| crystal | symmetry | case | theory | calculated lowest direct bandgap [eV] | lab value |
|---|---|---|---|---|---|
| GeSi<sub>2</sub>N<sub>4</sub> | Pm, no. 6 | -1% axial strain in the [001] direction | HSE06@PBE | 5.216 | - |
| Ge2SSe | Pmn21 | +1.6% biaxial strain in the (010) plane, other dimensions held | PBE0@PBE | 2.359 | unstrained Ge2SSe (alloy, Pnma): smallest direct gap = 1.38 eV (polarised absorption and photoreflectance) |
| LiMgBO<sub>3</sub> | C2/c, no. 15 | - | PBE0@PBE | 7.307 | - |
| ordered Mg<sub>0.5</sub>Zn<sub>0.5</sub>O | Pmn2<sub>1</sub>, no. 31 | under biaxial strain of +1.6% in the (001) plane | GW (G₀W₀@PBE) | 3.416 | Mg0.5Zn0.5O (alloy, P63mc): band gap = 4.5 eV (film) |
| ordered Mg<sub>0.5</sub>Cd<sub>0.5</sub>Te | R3m, no. 160 | +1.5% equibiaxial strain in (0001), other strain components zero | HSE06 hybrid DFT | 2.065 | - |
| Li<sub>5</sub>PS<sub>4</sub>Cl<sub>2</sub> | Amm2, no. 38 | +1.5% uniaxial deformation along [010], cell otherwise fixed | GW (G₀W₀@PBE) | 4.805 | - |
| Cs2S | Fm-3m | - | GW (G₀W₀@PBE) | 3.801 | - |
| NiAs-type MgSe | P6<sub>3</sub>/mmc, no. 194 | - | GW (G₀W₀@PBE) | 3.573 | MgSe (zinc blende, F-43m): band gap = 4.05 eV (300 K) |
| SnCdSe<sub>2</sub> | P3m1, no. 156 | at the lattice parameters of PbCdSe<sub>2</sub> | DFT-LDA | 1.176 | - |
| anatase TiO<sub>2</sub> | I4<sub>1</sub>/amd, no. 141 | +3% equibiaxial strain in (001), other strain components zero | GW (G₀W₀@PBE) | 3.691 | unstrained TiO2 (anatase, I41/amd): smallest direct gap = 3.5 eV |
| MgGeN<sub>2</sub> | P3m1, no. 156 | +1.5% axial strain in the [0001] direction | GW (G₀W₀@PBE) | 1.312 | MgGeN2 (Pna21): band gap = 4.28 eV (film, optical transmittance) |
| chalcopyrite BeSiN<sub>2</sub> | - | -0.8% axial strain in the [001] direction | HSE06@PBE | 4.795 | - |
| ordered Cs<sub>0.25</sub>Rb<sub>0.75</sub>H | Pm-3m, no. 221 | +0.75% axial strain in the [110] direction | HSE06@PBE | 3.366 | - |
| Na<sub>2</sub>YTe<sub>2</sub>F | Cmmm, no. 65 | - | HSE06@PBE | 2.117 | - |
| ordered GaP<sub>0.8</sub>As<sub>0.2</sub> | R3m, no. 160 | - | revPBE+D3(BJ) | 1.396 | GaP0.8As0.2 (alloy, F-43m): smallest direct gap = 2.44 eV (polycrystal, 1e+17 carriers per cm³, 300 K, electroreflectance) |
| AlPS<sub>4</sub> | P-42c, no. 112 | - | GW (G₀W₀@PBE) | 4.454 | - |
| ordered Mg<sub>0.2</sub>Zn<sub>0.8</sub>S | R3m, no. 160 | under biaxial strain of +3% in the (0001) plane | PBE+D3 | 2.276 | - |
| SrMg<sub>2</sub>N<sub>2</sub> | P-3m1, no. 164 | - | GGA-PBE | 1.700 | - |
| MgPbSe2 | R3m | - | RPBE+U | 1.818 | - |
| Sr2HfSnO6 | I4/m | -3% uniaxial strain along [110], other dimensions held | vdW-DF | 4.226 | - |
| In<sub>2</sub>GeSiO<sub>7</sub> | Cm, no. 8 | under biaxial strain of +2.4% in the (010) plane | GGA-PBE | 2.086 | - |
| LaLuAl<sub>2</sub>O<sub>6</sub> | R32, no. 155 | - | HSE06@PBE | 7.054 | - |
| Ba<sub>2</sub>CaWS<sub>6</sub> | I4/m, no. 87 | under biaxial strain of +1% in the (100) plane | GGA-PBEsol | 0.426 | - |
| cubic HfO<sub>2</sub> | - | - | GW (G₀W₀@PBEsol) | 5.363 | HfO2 (monoclinic, P21/c): smallest direct gap = 5.61 eV (powder, 300 K, diffuse reflectance) |